compound  space group  case  theory  result  experiment
mercury gallium telluride (HgGa2Te4)  I-4  on the lattice of HgIn2Te4  PBE  hole mass (harmonic mean over directions) 0.173 m_e  -
zinc-blende InP  F-43m  +2% biaxial strain in the (110) plane, other dimensions held  Vashishta (force field)  energy relative to the unstrained cell 9.931 meV/atom; mean in-plane stress, positive in tension 2.996 GPa  -
boron nitride (BN)  F-43m  -0.5% biaxial strain in the (111) plane  PBE  volume 5.9 Å³/atom  unstrained BN (F-43m): volume = 5.91 Å³/atom (diffraction)
zinc-blende silicon carbide  -  -  HSE06  calculated smallest direct gap 5.750 eV  smallest direct gap = 6.0 eV (cubic, 300 K)
rock-salt zirconium carbide  Fm-3m  -  PBE  elastic constant C44 153.9 GPa; Poisson's ratio (Hill average) 0.205; longitudinal speed of sound in a polycrystal 8.194 km/s; transverse speed of sound in a polycrystal 4.991 km/s; elastic Debye temperature 697.3 K  C44 = 159.3 GPa (single crystal, 298 K, carbon-deficient, ZrC0.89 to ZrC0.94), Poisson's ratio = 0.2 (single crystal, 298 K), longitudinal speed of sound = 8.24 km/s (298 K), Debye temperature = 699 K (experimental value quoted from Chang)
FeAs2  Pnnm  -  rev-vdW-DF2  calculated band gap 0.29 eV  band gap = 0.22 eV
rock-salt magnesium selenide  -  -1.5% uniaxial strain along [110]  PBEsol  Poisson's ratio (Hill average) 0.225; longitudinal speed of sound in a polycrystal 5.467 km/s; transverse speed of sound in a polycrystal 3.258 km/s; elastic Debye temperature 395.1 K  -
C15 ZrZn2  Fd-3m  -  r2SCAN  energy of formation -0.33 eV/atom  formation enthalpy = -148 kJ/mol (298 K)